When LuBiO<sub>3</sub> (lutetium bismuth oxide) in #161 is calculated with r2SCAN meta-GGA, the theoretical direct gap E<sub>g</sub>,dir is 3.698 eV.
Experiment gives MgLa2PtO6 (P21/c) a = 5.592, b = 5.628 Å (diffraction, on the paper's own axes). We ran HSE06 hybrid DFT on MgLa<sub>2</sub>PtO<sub>6</sub> (magnesium lanthanum platinum oxide) in #14 and found that its unit-cell parameter a is 5.560 Å, its unit cell dimension b is 5.652 Å and its unit cell dimension c is 9.657 Å.
We ran DFT (PBEsol) on a neutral vacant gold site (Va<sub>Au</sub>) in intermetallic HfAu<sub>2</sub> in #139 (27-atom cell) and found that its DOS within ~0.4 eV of E<sub>F</sub> is 0.466 states/eV per atom.
When a (010) slab of intermetallic RuRh<sub>2</sub>Co<sub>2</sub>Al<sub>5</sub> in #8 (8.2 Å film) is calculated with r2SCAN meta-GGA, the workfunction is 4.82 eV.